DFT results

crystal	symmetry	experiment	functional	volume [Å³ per atom]
orthorhombic Ag2GeS3	No. 36	volume 22.06 Å³/atom (diffraction)	PET-MAD-S 1.6 (machine-learned potential)	22
tetragonal RuSrO3	No. 140	RuSrO3 (Pnma): volume 12.08 Å³/atom (diffraction)	MACE-MPA-0 (machine-learned potential)	13
trigonal Zn2EuAs2	No. 164	-	PBEsol	21
trigonal GaAl2NP2	No. 156	-	PET-OMAD-S (machine-learned potential)	17
monoclinic CuNiCo2	No. 12	-	EAM (force field)	11
AlInN2	P-4m2	-	PW91	13
tetragonal ScGe2NbO8	No. 82	-	PBEsol	10
trigonal ordered Sr0.75Ca0.25Mg2	No. 156	-	PBE	31
NiAl3	R-3m	-	SevenNet-l3i5 (machine-learned potential)	14
tetragonal ordered Pb2Sn0.5Ge0.5	No. 123	-	r²SCAN	32
SnGe3Si4C8	R3m	-	PBEsol	12
hexagonal Ba2H3NSe6	No. 189	-	PBE	25
monoclinic Ga2Al2PAs2Sb	No. 3	-	r²SCAN	24
orthorhombic Ta2O5	No. 65	Ta2O5 (Pmmm): volume 12.73 Å³/atom (diffraction)	BLYP	14
orthorhombic In6P2Sb3As	No. 25	-	PBEsol	30
trirutile Bi2MgO6	-	-	r²SCAN	13